Simulation summary

crystal, space group, case, functional, remark, result, measured
SrCoO6Br, P312, +0.5% uniaxial strain along [0001], PET-MAD-S 1.6+D3(BJ) (machine-learned potential), -, volume per atom 12.3 Å³/atom, -
Au3Sn6Bi2Sb, C2/m, -, PET-OMat-S (machine-learned potential), -, VRH shear modulus G 22.00 GPa; E_VRH 58.35 GPa; frequency of the highest optical mode at Γ in the computed cell 117.8 1/cm; formation energy referenced to the R-3m phases of AuSn2Sb and AuSn2Bi -1.016 meV per atom; Poisson's ratio (Hill) 0.326; longitudinal wave velocity of the polycrystalline aggregate 3.017 km/s, -
Cu3Ni, I4/mmm, -, r²SCAN, -, ρ 9.303 g cm⁻³; average nearest-neighbour interatomic distance 2.496 Å; cell length a 3.574 Å; lattice parameter c 6.967 Å; mean distance between the nickel site and the 12 closest atoms 2.506 Å, -
Rb3TlCl4, I4/mmm, +1.5% biaxial strain in the (100) plane, DD-RSH-CAM, -, calculated band gap 6.61 eV, -
Sc2CoIn, P4/mmm, -1.5% biaxial strain in the (100) plane, PET-OMat-S (machine-learned potential), without LO-TO splitting, highest phonon wavenumber at q = 0 (without LO–TO splitting) 266 1/cm, -
Ca2FeCo3Si4, C222, -, GGA-PBEsol, -, volume per atom 14.6 Å³/atom, -
RuP, Pnma, -, r²SCAN, -, volume per atom 13.5 Å³/atom, -
TiPd7, Fm-3m, "+3% biaxial strain in the (001) plane, other dimensions held", SCAN+rVV10, -, DOS within ~0.2 eV of EF 1.081 states/eV per atom, -
La2Rh3Ge, R-3m, -, GGA-PBEsol, -, DOS within ~0.2 eV of EF 0.515 states/eV per atom; VRH shear modulus G 36.52 GPa; E_VRH 100.6 GPa; elastic stiffness constant C11 217.4 GPa; elastic stiffness constant C12 73.20 GPa; elastic stiffness constant C13 101.3 GPa, -
W5Mo3, Im-3m, -, r2SCAN+rVV10, doubtful, DOS within ~0.2 eV of EF 0.442 states/eV per atom, -
magnesium telluride, Fm-3m, +4.5% biaxial strain in the (111) plane, LAK, -, volume per atom 28.9 Å³/atom, unstrained MgTe (P63mc): volume 33.00 Å³/atom (diffraction)
Ge2TiF8, C2/m, -, r2SCAN+rVV10, -, ΔEf -2.85 eV atom⁻¹, -
Ca2TiPtO6, I4/m, -, DFT-LDA, -, volume per atom 11.0 Å³/atom, -
molybdenum diphosphide, C2/m, at 9 GPa, HSE, without LO-TO splitting, highest phonon wavenumber at q = 0 (without LO–TO splitting) 548 1/cm, -
CsLiCdTeSe, C2221, -, SOGGA, -, ΔEf -0.92 eV atom⁻¹, -
VWAgPt, Pmmm, -, HSE12s, -, calculated band gap 0.00 eV, -